Simulation summary

orthorhombic ordered Mo₀.₇₅W₀.₂₅S₂ [Imm2], (010)-plane biaxial strain: +1%; GFN1-xTB (tight binding) (remark: doubtful: it relaxed to a cell whose proportions differ from the given one's by over 8%); directionally averaged hole effective mass (harmonic mean) 0.898 m0; energy relative to the unstrained structure 2.161 meV atom⁻¹; average in-plane stress (tensile positive) 1.940 GPa
sanmartinite (zinc tungsten oxide), shear strain of +3% between the [100] and [010] directions; PBEsol; avg. NN distance r_NN 1.877 Å; shortest Zn nearest-neighbour distance 2.019 Å; largest Zn–ligand distance in the first coordination shell 2.250 Å
tetragonal SnAl₂ [I4/mmm]; rev-vdW-DF2 (remark: doubtful: it relaxed to a cell whose proportions differ from the given one's by over 8%; without LO-TO splitting); highest Γ-point phonon frequency 224 1/cm
ZrSeTe, sheet; PBEsol; E_f -0.97 eV per atom
MgCd2ZnO4 [P3m1], -4.5% biaxial strain in the (0001) plane; PW91; calculated E_g 0.00 eV
trigonal ordered W₀.₅Mo₀.₅N [P-3m1], (10-10)-plane biaxial strain: +1.6%; MACE-MPA-0 (machine-learned potential); energy relative to the unstrained structure 12.86 meV atom⁻¹; average in-plane stress (tensile positive) 12.63 GPa
KNaH2Te2 [Pm], +3.6% uniaxial strain along [010]; PBE; volume per atom 29.5 Å^3/atom
NbReS2Se2 [P-6m2], +1.5% biaxial strain in the (0001) plane; r2SCAN+D3(BJ); lattice parameter a 3.400 Å; unit-cell edge length c 12.26 Å; calculated density 6.779 g/cm3; avg. NN distance r_NN 2.501 Å; shortest S nearest-neighbour distance 2.418 Å; largest S–ligand distance in the first coordination shell 2.418 Å
rhombohedral InSc₂YN₄ [R3m]; HSE06+D3(BJ); calculated minimum direct energy gap 2.697 eV
trigonal AlGaAu₂O₄ [P-3m1], lattice parameters set to In₂GaAlO₄ values; PBE (remark: doubtful); density of states within about 0.2 eV of the Fermi energy 0.072 states/eV per atom
cubic AlFeBi₂O₆ [Fm-3m]; PBE; E_f -1.50 eV per atom
hexagonal NiIrCo₂As₂ [P-62m]; PBE; volume per atom 13.2 Å^3/atom
monoclinic TiHfGe₂Si₂ [C2]; PBE; density of states within about 0.2 eV of the Fermi energy 0.338 states/eV per atom
tetragonal ordered Ga₀.₇₅Al₀.₂₅Sb [P-4m2]; r2SCAN; VRH shear modulus G 34.19 GPa; VRH Young's modulus 84.75 GPa; elastic constant C11 105.6 GPa; elastic constant C12 19.03 GPa; elastic constant C13 38.06 GPa
tetragonal NiFeVSi [I-4m2], under 16 GPa pressure; MACE-MPA-0 (machine-learned potential) (remark: doubtful); volume per atom 10.6 Å^3/atom
MgZrO3 [P4mm], on the lattice of MgTiO3; PBE+D3(BJ); avg. NN distance r_NN 1.978 Å; mean bond length between the Zr site and its 5 nearest neighbours 1.980 Å
Fe4CoNi [Pm]; PBEsol; lattice parameter a 2.419 Å; unit cell dimension b 3.963 Å; unit-cell edge length c 6.847 Å; calculated density 8.625 g/cm3; avg. NN distance r_NN 2.408 Å; β angle of the conventional unit cell 90.23 deg
CaFeOS [Cmc21], -1% biaxial strain in the (001) plane; CHGNet 0.3.0 (machine-learned potential) (remark: doubtful: it relaxed to a cell whose proportions differ from the given one's by over 8%); energy relative to the unstrained structure 0.656 meV atom⁻¹; average in-plane stress (tensile positive) -0.607 GPa
monoclinic Ru₃WO₈ [P2/m]; PET-MAD-S 1.6 (machine-learned potential); minimum optical phonon frequency ω_min at the Γ point (imaginary modes negative) -36.87 1/cm
cubic perovskite FeBaO₃; HSE06; calculated E_g 0.00 eV
Na2LiAlF6 [Fm-3m]; PBEsol; calculated density 3.013 g/cm3; avg. NN distance r_NN 1.992 Å; lattice parameter a 7.533 Å; mean bond length between the Al site and its 6 nearest neighbours 1.804 Å
PVO4 [I41/a]; MS2 (remark: doubtful: it includes the strain energy of another functional's geometry); E_f -2.10 eV per atom
ferroelectric LiNbO3 [R3c]; PBE; volume per atom 11.0 Å^3/atom; vs lab value: volume 10.62 Å³/atom (293 K, diffraction)
trigonal GaSc₂N₃ [P-3m1], under 3 GPa pressure; PBE; volume per atom 10.8 Å^3/atom
trigonal W₃Ti₂HfN₆ [P3m1]; r2SCAN; lattice parameter a 2.890 Å; unit-cell edge length c 16.96 Å; calculated density 12.31 g/cm3; avg. NN distance r_NN 2.174 Å
tetragonal PtRuMn₆C₂ [P4/mmm]; PBEsol (remark: doubtful); density of states within about 0.2 eV of the Fermi energy 0.692 states/eV per atom; electron spin polarization in an energy window around E_F 5.24 %; maximum local spin moment 3.005 μ_B
monoclinic GaInO₃ [Cm], [010] axis strained uniaxially by -3%; PBE+D3; energy relative to the unstrained structure 7.589 meV atom⁻¹; σ_uniaxial (tensile > 0) -6.594 GPa
tetragonal SnCs₂GeI₆ [P4/m]; PBE+D3; calculated minimum direct energy gap 0.475 eV; vs lab value: SnCs2GeI6 (alloy, R3m): band gap 1.5 eV (film, optical absorption)
TaMo3S8 [Imm2], -1% uniaxial strain along [010]; PBE+D3(BJ); density of states within about 0.4 eV of the Fermi energy 0.228 states/eV per atom; energy relative to the unstrained structure 0.535 meV atom⁻¹; σ_uniaxial (tensile > 0) -0.756 GPa
CuFe2O4 [Fd-3m]; PET-OMat-S (machine-learned potential); minimum optical phonon frequency ω_min at the Γ point (imaginary modes negative) 131.8 1/cm
H₂CdO₂, atomically thin sheet, in-plane ε_xx = ε_yy = -1%; HSE06@PBE; calculated minimum direct energy gap 3.849 eV
tetragonal AgAlTe₂ [P-42₁m]; PET-OMat-S (machine-learned potential); E_f -0.19 eV per atom